Computed values

Experiment gives NiCo (alloy, Fm-3m) an ordered moment of 1.8 μB (for Co, neutron diffuse scattering). Within PBEsol+SOC, NiCo in Pm3̄m is found to have a density of states N(E) averaged over approximately E_F ± 0.2 eV of 1.711 states/eV per atom, a maximum spin magnetic moment on a single atom of 1.652 Bohr magnetons and a magnitude of the largest atomic orbital magnetic moment of 0.099 Bohr magnetons.
In₂AgAu₃Sn₃ in P3m1 (using the In₂CuAu₃Sn₃ cell parameters) was studied in DFT (LDA) (remark: doubtful), where its density of states N(E) averaged over approximately E_F ± 0.2 eV equals 0.294 states/eV per atom.